Calculated properties

As measured, NiTe (P63/mmc) has a volume of 18.15 Å³/atom (diffraction). NiAs-type NiTe was studied in GGA-PBEsol, where its volume per atom equals 17.7 Å^3/atom.

In the lab, RuTa (P4/mmm) shows a volume of 15.37 Å³/atom (diffraction). RuTa (space group P4/mmm, #123) was studied in GGA-PBEsol, where its volume per atom equals 15.5 Å^3/atom.

Within GFN1-xTB (tight binding), SnSi3 (space group P3m1) (-0.8% uniaxial strain along [11-20]) is found to have a volume per atom of 24.0 Å^3/atom.

Within PET-OMAD-S (machine-learned potential), Ag2NaSbS4 (space group I-42m, #121) (at a pressure of 2 GPa) is found to have a volume per atom of 23.3 Å^3/atom.

In experiments on ScCu (Pm-3m), the volume is 17.26 Å³/atom (diffraction). B2 ScCu (space group Pm-3m) was studied in r²SCAN, where its volume per atom equals 17.0 Å^3/atom.

Measurements on unstrained BeO (P63mc) find a volume of 6.90 Å³/atom (diffraction). Within GGA-PBE, wurtzite BeO (space group P63mc) (-0.5% biaxial strain in the (0001) plane) is found to have a volume per atom of 7.0 Å^3/atom.

In the lab, unstrained TiBaO3 (Pm-3m) shows a volume of 12.86 Å³/atom (diffraction). cubic perovskite TiBaO3 (under biaxial strain of +0.8% in the (001) plane) was studied in rigid-ion Morse (force field), where its volume per atom equals 12.9 Å^3/atom.

Within SevenNet-0 (machine-learned potential), Fe2Co3Ag3 (space group P4mm) is found to have a volume per atom of 13.6 Å^3/atom.

ScCsTl2F6 (space group I4/m, #87) (at a pressure of 2 GPa) was studied in r²SCAN, where its volume per atom equals 19.2 Å^3/atom.

Within EAM (force field), NiAl2 (space group P-3m1, #164) (remark: doubtful: it relaxed to a cell whose proportions differ from the given one's by over 8%) is found to have a volume per atom of 14.8 Å^3/atom.

Within rigid-ion Morse (force field), ordered Ba0.5Sr0.5TiO3 (space group Fm-3m, #225) (under biaxial strain of +1% in the (001) plane) is found to have a volume per atom of 12.6 Å^3/atom.

ordered Mg0.5Zn0.5Sn2O5 (space group Amm2, #38) (under biaxial strain of -1% in the (001) plane) was studied in r²SCAN, where its volume per atom equals 12.9 Å^3/atom.

Experiment gives HgS (F-43m) a volume of 25.05 Å³/atom (diffraction). Within r²SCAN, zincblende HgS is found to have a volume per atom of 26.3 Å^3/atom.

Ir3TaO8 (space group Cmmm, #65) was studied in SevenNet-l3i5 (machine-learned potential), where its volume per atom equals 11.3 Å^3/atom.

Within GFN1-xTB (tight binding), SnSi4CGe4 (space group R3m, #160) (at a pressure of 3 GPa) is found to have a volume per atom of 20.7 Å^3/atom.

Within PET-OMat-S (machine-learned potential), NiFe3 (space group P4/mmm, #123) is found to have a volume per atom of 11.6 Å^3/atom.

When unstrained CrSi2 (P6422) is measured, the volume is 12.02 Å³/atom (diffraction). Within GGA-PBEsol, hexagonal CrSi2 (-1.2% axial strain in the [0001] direction) is found to have a volume per atom of 11.5 Å^3/atom.

Measurements on MgH2O2 (P-3m1) find a volume of 8.15 Å³/atom (diffraction). Within LDA, brucite MgH2O2 (space group P-3m1) is found to have a volume per atom of 7.4 Å^3/atom.

Within GGA-PBEsol, Ga2InN3 (space group P3m1, #156) is found to have a volume per atom of 12.7 Å^3/atom.

ordered ScGa0.5Al0.5O3 (space group Cm, #8) was studied in LDA, where its volume per atom equals 10.2 Å^3/atom.

ordered Hg0.5Zn0.5Te (space group P3m1, #156) was studied in PBE+U, where its volume per atom equals 33.0 Å^3/atom.

Within vdW-DF, Ti2N2O (space group Cmc21) (-1.5% uniaxial strain along [100]) is found to have a volume per atom of 16.9 Å^3/atom.

Within GGA-PBEsol, SrAl2PbO6 (space group P4/mmm) (at 3 GPa) is found to have a volume per atom of 10.5 Å^3/atom.

MoW2TaS8 (space group Pmm2, #25) was studied in GFN1-xTB (tight binding), where its volume per atom equals 17.0 Å^3/atom.